## ordered W0.5Mo0.5STe [P3m1]
rev-vdW-DF2 results
lattice constant a: 3.347 Å
lattice constant c: 13.10 Å

## Li2AgAl [F-43m], (110)-oriented surface, thickness t = 8.8 Å
PBE+D4 results
remark: doubtful: it includes the strain energy of another functional's geometry
surface energy: 1.07 J/m2

## ordered Ta0.5Nb0.5C [P-6]
DFT (PBE) results
remark: doubtful: the cell's symmetry or starting geometry may have kept it from a lower structure
formation energy: -0.14 eV/atom

## demicheleite-(Br) (BiSBr) [Pnma], Pb replacing Bi, Pb doping level: 12.5%
revTPSS results
computed widest gap near the Fermi level: 1.873 eV
computed gap between filled and empty levels: 0.000 eV
observed: undoped BiSBr (Pnma): band gap = 1.95 eV (experimental value quoted from Springer Materials)

## η-Hf3N2, neutral Hf vacancy (3-fold site), 35-atom cell, N-rich growth conditions
SevenNet-0 (machine-learned potential) results
formation energy: -0.21 eV

## Bi3SbSeTe5 [Cm]
HSE06@PBE results
computed band gap: 0.88 eV

## LiAlO2 [P4_12_12], (001)-oriented surface, thickness t = 9.4 Å
HSE06 hybrid DFT results
computed smallest direct gap: 5.460 eV

## ordered PtSSe0.5Te0.5 [Cm], (010)-oriented surface, thickness t = 7.5 Å
DFT-LDA results
density of states within about 0.2 eV of the Fermi level: 0.569 states/eV per atom

## BiSc3Se2S4, freestanding sheet
DFT-LDA results
remark: doubtful
electron affinity: 5.35 eV

## TaSSe [P3m1], P replacing Se (site 4 of 4), on 1 of 12 sublattice sites
PET-OMAD-S (machine-learned potential) results
remark: doubtful: it includes the strain energy of another functional's geometry
substitution energy: 1.48 eV

## MnFe2O4 [I41/amd], Cr substituting for Fe, 1 in 8
DFT (PBE) results
lattice constant a: 5.982 Å
lattice constant c: 8.430 Å
mean distance from the doped site to its 6 nearest neighbours: 2.013 Å
change in volume per atom: 0.053 %

## ordered BeTe0.5Se0.5 [P-4m2]
PBEsol+D3 results
computed band gap: 3.26 eV

## trigonal Te [P3121], I substituting for Te, 1 in 27
DFT-LDA results
remark: doubtful: it includes the strain energy of another functional's geometry
substitution energy: -0.25 eV

## In2Ga4PAs5 [Pm]
SevenNet-l3i5 (machine-learned potential) results
volume: 25.1 Å³/atom

## HfSeTe [P3m1], neutral Hf vacancy, 27-atom cell, μi = μi(pure element)
PBE+D3(BJ) results
formation energy: 4.73 eV

## GaAl4As5 [Cm], (010) surface, 4.0 Å film
r2SCAN+D4 results
remark: doubtful: it includes the strain energy of another functional's geometry
surface energy: 0.76 J/m2

## wurtzite AlAs, neutral H interstitial defect, 36-atom cell, As-rich growth conditions
DFT (PBEsol) results
formation energy: 1.62 eV

## ordered Sn0.2Si0.3Ge0.5 [C2]
DFT-LDA results
remark: doubtful: it includes the strain energy of another functional's geometry
formation energy: 0.04 eV/atom

## NaSbTe2 [R-3m], (11-20)-oriented surface, thickness t = 8.7 Å
DFT-LDA results
electron affinity: 4.01 eV

## NaNCO [R3m], neutral N vacancy, 52-atom cell, μi = μi(pure element)
MACE-MPA-0 (machine-learned potential) results
formation energy: 2.11 eV

## CdHg2SeTe2 [P3m1], neutral interstitial Te, 24-atom cell, μi = μi(pure element)
DFT (PBEsol) results
formation energy: 1.22 eV

## ordered In0.5Ga0.5Se [P6_3mc], -1.5% biaxial strain in the (0001) plane
PBE+D3(BJ) results
lattice constant a: 3.831 Å
lattice constant c: 16.50 Å

## rutile TiO2 [P42/mnm], neutral H interstitial, 24-atom cell, O-rich
DFT (PBEsol) results
formation energy: 0.15 eV

## Tl3Al3Se5Te [Cm]
r2SCAN+D3(BJ) results
density: 5.842 g/cm³
mean distance to the nearest neighbour: 2.498 Å
lattice constant a: 20.42 Å
lattice constant b: 3.957 Å
lattice constant c: 9.614 Å
β of the conventional cell: 117.1 °

## YCo2Ge2 [I4/mmm]
DFT-LDA results
remark: doubtful: the average over energy may be far from the value at the Fermi level itself, and can even change the other way
density of states within about 0.4 eV of the Fermi level: 0.698 states/eV per atom

## AlN [F-43m], (110) surface, 6.2 Å film
r2SCAN+D3(BJ) results
electron affinity: 2.90 eV
observed: AlN (phase not stated): electron affinity = 1.9 eV (clean surface, approximate)

## β-Si3N4, (0001)-oriented surface, thickness t = 7.3 Å
r2SCAN meta-GGA results
ionization energy: 6.02 eV

## ordered Sn0.5Si0.5Ge2Pb [Amm2]
PET-MAD-S 1.6 (machine-learned potential) results
volume: 28.4 Å³/atom

## TlGaPAs [R3m]
DFT (PBEsol) results
lattice constant a: 4.127 Å
lattice constant c: 20.21 Å
density: 6.351 g/cm³
mean distance to the nearest neighbour: 2.439 Å
shortest distance between two atoms: 2.346 Å

## MnW [Pm-3m]
DFT (PBEsol) results
density: 15.15 g/cm³
mean distance to the nearest neighbour: 2.571 Å
mean distance from W to its 8 nearest neighbours: 2.571 Å
mean distance from Mn to its 8 nearest neighbours: 2.571 Å

## normal spinel Mg2SnO4
DFT (PBEsol) results
shear modulus (Hill average): 66.70 GPa
Young's modulus (Hill average): 174.5 GPa
elastic constant C11: 202.6 GPa
elastic constant C12: 126.5 GPa
elastic constant C44: 97.05 GPa
Poisson's ratio (Hill average): 0.308

## ordered Zr0.5Ti0.5N [P4/mmm], (110)-oriented surface, thickness t = 11.0 Å
DFT (PBEsol) results
surface energy: 1.47 J/m2